Calculated properties

At the DD-RSH-CAM level, ordered Mg₀.₂₅Hg₀.₂₅Zn₀.₅S [R3m, rhombohedral] ((0001)-plane biaxial strain: -1.2%) shows a calculated lowest direct bandgap of 2.459 eV.

According to LDA, Cs₂Cd₂SnTe₄ [C2/m, monoclinic] has a calculated lowest direct bandgap of 1.177 eV.

At the WC level, ordered Ba₀.₅Ca₀.₅Pd₂Zn₂ [Cmmm, orthorhombic] (remark: doubtful: it includes the strain energy of another functional's geometry) shows a formation energy of -0.48 eV per atom.

In the lab, CaRh2B2 (Fddd) shows a volume of 14.29 Å³/atom (diffraction). At the PET-OMAD-S (machine-learned potential) level, CaRh2B2 [Fddd] shows an atomic volume of 14.1 Å3/atom.

At the r2SCAN level, Al₂SiS [I4̄2d, tetragonal] (+2% uniaxial deformation along [100]) (remark: without LO-TO splitting) shows a highest Γ-point phonon frequency of 474 cm-1.

At the r2SCAN-L level, Cr₂WRh₉ [P3̄m1, trigonal] shows a magnetic moment of 0.29 Bohr magnetons per atom.

At the r2SCAN level, Sc₃CoNi₂ [P4/mmm, tetragonal] shows a magnetic moment of 0.15 Bohr magnetons per atom.

At the PBEsol level, InAsO4 [I41/a] shows a frequency of the lowest Γ-point optical mode (negative values denote imaginary frequencies) of 119.6 cm-1, an average ε∞ of 4.832 and a polarization-averaged long-wavelength refractive index of 2.198.

At the HSE12s level, 2H-barium nickel trioxide ((101̄0)-plane biaxial strain: +1.5%) shows a calculated lowest direct bandgap of 3.468 eV.

At the PBEsol level, Li3Ag3Sb2O8 [R3] shows a highest zone-center phonon frequency of the computed cell of 689.2 cm-1.

According to HSE12, ZnPt₂In [Pmm2, orthorhombic] (remark: without LO-TO splitting) has a highest Γ-point phonon frequency of 191 cm-1.

At the rVV10 level, LaSAt [C2/m, monoclinic] shows an atomic volume of 36.7 Å3/atom.

According to HSE06, CsRbGeCl₄ [I4mm, tetragonal] (-1% uniaxial deformation along [110]) has a calculated Eg of 2.28 eV.

At the HSE06+D3(BJ) level, ordered Ta₀.₇₅Nb₀.₂₅S₂ [R3̄m, rhombohedral] (cell parameters taken from Ta₃NbSe₈) shows a N(E) within ~0.4 eV of EF of 0.397 states/eV per atom.

At the LDA level, GaSc₂Al₃N₆ [P3m1, trigonal] shows a calculated Eg of 0.57 eV.

At the LDA level, V₃Cu₂ [I4/mmm, tetragonal] (at 3 GPa) shows an atomic volume of 11.8 Å3/atom.